Computed values

BEEF-vdW run on Ca2ZnTe2S (space group Immm, no. 71) finished: average electron effective mass = 0.73 m_e
r2SCAN run on RbLaF4 (space group P4/mmm, no. 123) finished: mean atomic volume = 18 Å³ per atom [experiment: RbLaF4 (Pnma): volume 16.84 Å³/atom (295 K, diffraction)]